vdW-DF3-opt2 run on Chevrel-phase Mo₆BiSe₈, neutral point defect V_Mo, 30-atom cell finished: density of electronic states g(E) within roughly 0.4 eV on either side of the Fermi level = 0.406 states/eV per atom
r2SCAN run on orthorhombic BiSeO₃Cl (P2₁2₁2₁, orthorhombic), point defect Te_Se, 1 in 4 (remark: doubtful: two programs disagree under PBEsol) finished: energy of substitution = -0.70 eV
r2SCAN+rVV10 run on trigonal CoNi₂Ga₆ (P3̄m1, trigonal), point defect Fe_Ni, 1 in 8 (remark: doubtful) finished: total spin magnetic moment of the cell = 1.625 μB
PBEsol run on hexagonal Ba₄Nb₂O₉ (P6₃/m, hexagonal), point defect Ta_Nb, 1 in 4 finished: calculated widest DOS gap near the Fermi level EF = 3.770 eV, calculated energy gap between occupied and unoccupied states = 3.770 eV
r2SCAN run on PrCu2Sn2 (P4/nmm) finished: mean atomic volume = 21.3 A^3/atom
PBEsol run on tetragonal IrCo₄ (I4/mmm, tetragonal) finished: ΔEf = 0.07 eV/atom
r2SCAN run on orthorhombic CoPd₃PtNi₄ (Fmm2, orthorhombic) finished: net magnetic moment μ = 0.74 μB per atom
HSE06 run on tetragonal Au₂Sn (I4/mmm, tetragonal), (101) surface, 17.0 Å film finished: calculated energy band gap = 0.00 eV
PBEsol run on monoclinic Na₆MgSn₂ (C2/m, monoclinic), (010) surface, 10.9 Å film finished: surface energy σ = 0.37 J/m²
r2SCAN run on CdH2F4 (Fddd) finished: photon energy at which the absorption coefficient reaches 10 μm⁻¹ = 6.759 eV, reflectance at 589 nm = 3.384 %, RI at 589 nm = 1.451, k (589 nm) = 0.000, RI at 193 nm = 1.674, k (193 nm) = 0.098
PBEsol+U run on ilmenite nickel titanium trioxide, point defect Al_Ti, 1 in 8 (remark: not the ground state) finished: total spin magnetic moment of the cell = 15 μB, largest single-site spin moment (m_max) = 1.735 μB
optB88-vdW run on Ni6AuIn3Sn2 (Pmm2) finished: density of electronic states g(E) within roughly 0.4 eV on either side of the Fermi level = 0.621 states/eV per atom
vdW-DF2 run on BaFeSi3 (I4mm), neutral Si vacancy (5-fold site), 25-atom cell, from the pure elements (remark: doubtful: it includes the strain energy of another functional's geometry) finished: energy of formation = -0.17 eV
r2SCAN+rVV10 run on triclinic PdFe₄Ni₂ (P1̄, triclinic) finished: density of electronic states g(E) within roughly 0.4 eV on either side of the Fermi level = 0.696 states/eV per atom, near-EF spin polarization = -62.45 %, largest single-site spin moment (m_max) = 3.048 μB
PBEsol+DMFT run on MgSc2Mn (P4/mmm) finished: largest paramagnetic-state d-shell local moment at long times = 1.154 μB, maximum equal-time d-shell moment = 2.206 μB
r2SCAN run on monoclinic In₅Sn₂ (C2/m, monoclinic), neutral point defect V_In (site 1 of 3), 28-atom cell, In-rich finished: energy of formation = 0.06 eV
HSE06 run on ScHfTi2Sb2 (I4mm) finished: density of electronic states g(E) within roughly 0.2 eV on either side of the Fermi level = 0.551 states/eV per atom
r2SCAN run on CoPt2Cu (I4/mmm) finished: mean atomic volume = 13.5 A^3/atom
HSE06 run on Cr23C6 (Fm-3m), S substituting for C, 1 in 6 finished: energy of substitution = 0.55 eV
HSE06 run on chalcopyrite CuBS₂, point defect Br_S, 1 in 16 (remark: doubtful: a hybrid seldom loses a moment, so this one has probably kept a false state from its start) finished: calculated widest DOS gap near the Fermi level EF = 1.635 eV, calculated energy gap between occupied and unoccupied states = 0.000 eV, total spin magnetic moment of the cell = 0.000 μB, largest single-site spin moment (m_max) = 0.000 μB [lab value: CuBS2 (I-42d): optical gap = 3.61 eV (at an unstated temperature, by diffuse reflectance, on a powder)]
HSE06 run on triclinic Co₃IrSb₄P₄ (P1, triclinic) finished: average distance between Co and its 7 nearest neighbours = 2.429 Å
PBEsol run on trigonal Ni₂AgTe₃ (P3̄m1, trigonal) finished: density of electronic states g(E) within roughly 0.4 eV on either side of the Fermi level = 0.400 states/eV per atom
r2SCAN run on tetragonal VWIr₂ (P4/mmm, tetragonal), neutral point defect Hᵢ, 32-atom cell finished: maximum host-atom displacement Δr_max = 0.071 Å
r2SCAN+SOC run on orthorhombic BaAu₂GaGe (Cmme, orthorhombic), point defect In_Ga, 1 in 6 finished: density of electronic states g(E) within roughly 0.4 eV on either side of the Fermi level = 0.468 states/eV per atom
PBEsol run on tetragonal NiTeO (P4/nmm, tetragonal), point defect Cu_Ni, 1 in 8 finished: energy of substitution = 0.02 eV
MACE-MPA-0 (machine-learned potential) run on orthorhombic NbMoSSe₃ (Pmm2, orthorhombic), neutral point defect Se_S, 24-atom cell, from the pure elements (remark: doubtful: it includes the strain energy of another functional's geometry) finished: energy of formation = 0.32 eV
PBEsol run on OsTe2 (Pnnm), (010) surface, 16.0 Å film finished: electron work function = 4.74 eV
r2SCAN run on tetragonal Hg₂SeTe (P4̄m2, tetragonal), (100) surface, 15.7 Å film finished: calculated direct gap Eg,dir = 0.261 eV
r2SCAN+D3(BJ)-ATM run on AlAs (aluminium arsenide), point defect Re_Al, 1 in 27 finished: calculated widest DOS gap near the Fermi level EF = 0.643 eV, calculated energy gap between occupied and unoccupied states = 0.496 eV [lab value: undoped AlAs (F-43m): band gap = 2.16 eV]
LDA run on Sr2Pd4CuGa3 (P-4m2) (remark: doubtful: it includes the strain energy of another functional's geometry) finished: ΔEf = -0.63 eV/atom
AM05 run on tetragonal FeAlSi (I4mm, tetragonal), neutral point defect Fe_Si, 27-atom cell finished: density of electronic states g(E) within roughly 0.4 eV on either side of the Fermi level = 0.382 states/eV per atom, near-EF spin polarization = -15.45 %, total spin magnetic moment of the cell = 9.67 μB, largest single-site spin moment (m_max) = 2.257 μB
SevenNet-0 (machine-learned potential) run on La2PdCu3Sn4 (C222), Bi substituting for Sn (site 2 of 3), 1 in 12 finished: energy of substitution = 0.44 eV